Computed values

compound, symmetry, method, atomic volume [Å³ per atom], measured
intermetallic Hf₅Ga₃, "P6₃/mcm, no. 193", DFT (PBEsol), 19.2, volume 19.48 Å³/atom (diffraction)